Simulation summary

1. TiMn2Al5 [I4/mmm, no. 139], neutral vacancy on the titanium sublattice (V_Ti): r2SCAN meta-GGA change in total cell magnetization due to one vacancy 0.46 μ_B
2. Ba3InN [C2/m]: r2SCAN meta-GGA atomic volume 36.3 Å³ per atom
3. AgCdInSe3 [Cm, no. 8]: r²SCAN+rVV10 minimum anti-site pair energy 0.14 eV
4. Magnéli phase V7O13: r²SCAN+U atomic volume 10.1 Å³ per atom [measured: volume = 9.93 Å³/atom (diffraction)]